compound, space group, case, theory, remark, result, expt.
MgPtZn, Amm2, -, DFT-r2SCAN, -, total EPC strength λ 0.285; mean free path of electrons at room temperature 16.03 nm, -
Ga2BAs3, Imm2, on the lattice of Ga2BP3, PET-MAD-S 1.6 (machine-learned potential), -, lowest q = 0 optical phonon frequency ν_opt (minus sign if imaginary) 82.70 cm^-1, -
monoclinic strontium zirconium lead oxide SrZrPb2O7, C2, -, DFT-PBEsol, without LO-TO splitting, highest phonon wavenumber at q = 0 (without LO–TO splitting) 681 cm^-1, -
trigonal In3PAsSb, P3m1, -, DFT-r2SCAN, -, volume per atom 29.7 Å3/atom, -
WPtRu, P4/nmm, -, PET-OMat-S (machine-learned potential), -, E_f -0.07 eV/atom, -
cubic intermetallic ScRhCuAl, F-43m, -, OFR2, -, mean density of states in a window of roughly ±0.2 eV centred on EF 0.541 states/eV per atom; average Fermi velocity 5.389 10⁵ m/s, -
tetragonal Rb2ZnGeTe4, I-42m, -, PBE0, -, calculated minimum direct band gap 2.350 eV; Hill shear modulus 9.53 GPa; E_VRH 24.12 GPa; C11 28.41 GPa; C12 10.75 GPa; C13 6.21 GPa, -
CuAgCdGeS3Se, P1, -, DFT-PBEsol, -, volume per atom 21.5 Å3/atom, -
anatase hafnium oxide, -, +2% strain applied along the [001] axis, DFT-PBEsol, -, volume per atom 13.9 Å3/atom, unstrained HfO2 (P21/c): volume = 11.53 Å³/atom (diffraction)
tetragonal barium copper germanide BaCuGe3, I4mm, -, DFT-PBEsol, -, c-axis resistivity–mean free path product 84.52 10⁻¹⁶ Ω m², -
RbCu3TeSe, P3m1, -, WC, without LO-TO splitting, highest phonon wavenumber at q = 0 (without LO–TO splitting) 338 cm^-1, -
rhombohedral intermetallic Ba2IrCu, R3m, -, DFT-PBEsol, without LO-TO splitting, highest phonon wavenumber at q = 0 (without LO–TO splitting) 195 cm^-1, -
cubic Hg4Te3Se, P-43m, -, PBEsol+D3(BJ), -, volume per atom 32.0 Å3/atom, -
zinc blende lead telluride, -, -, AFQMC, -, volume per atom 47.1 Å3/atom, PbTe (Fm-3m): volume = 33.60 Å³/atom (diffraction)
CaYIr4, F-43m, +3% biaxial strain in the (001) plane, PET-OMat-S (machine-learned potential), -, volume per atom 18.6 Å3/atom, -
tetragonal cesium superoxide, -, -, DFT-r2SCAN, -, lattice constant a 4.369 Å; cell length c 7.241 Å; density 3.962 g/cm^3; mean distance to the closest neighbouring atom 1.871 Å, "a = 6.293 Å (tetragonal), density = 3.8 g/cm³ (tetragonal, X-ray density, powder X-ray diffraction)"
monoclinic Cd2Zn2Se3Te, Pm, -, HLE16, -, electron effective mass m* 0.17 m_e, -
tetragonal La2AsSb, P4/mmm, -, DFT-HSE06, -, calculated band gap 0.00 eV, -
tetragonal intermetallic Co2IrZn, P4/mmm, -, DFT-HSE06, -, total magnetic moment per atom 1.17 μB per atom, -
tetragonal intermetallic Sc3Ni2Zn, P4/mmm, -1.2% (100) biaxial strain, DFT-PBEsol, -, lowest q = 0 optical phonon frequency ν_opt (minus sign if imaginary) 93.47 cm^-1, -
cubic zinc nickel hydride ZnNiH3, Pm-3m, -, DFT-PBEsol, without LO-TO splitting, highest phonon wavenumber at q = 0 (without LO–TO splitting) 1354 cm^-1, -
trigonal indium aluminum nitride In2AlN3, P-3m1, -, PET-MAD-S 1.6 (machine-learned potential), -, "lattice thermal conductivity at room temperature, averaged over x, y and z 5.823 W m⁻¹ K⁻¹; lattice thermal conductivity κ⊥ (normal to c) at room temperature 5.575 W m⁻¹ K⁻¹; c-axis lattice thermal conductivity at room temperature 6.319 W m⁻¹ K⁻¹; directionally averaged lattice thermal conductivity at room temperature without isotope scattering 5.826 W m⁻¹ K⁻¹", -
orthorhombic lead titanium oxide PbTi2O5, Pmmn, pressure: 1.5 GPa, GLLB-SC, -, calculated minimum direct band gap 3.892 eV, -
monoclinic CsRbThSnS4, P2/m, -, DFT-PBEsol, -, lowest q = 0 optical phonon frequency ν_opt (minus sign if imaginary) 38.40 cm^-1; mean high-frequency relative permittivity 6.068; orientationally averaged refractive index in the long-wavelength limit 2.463, -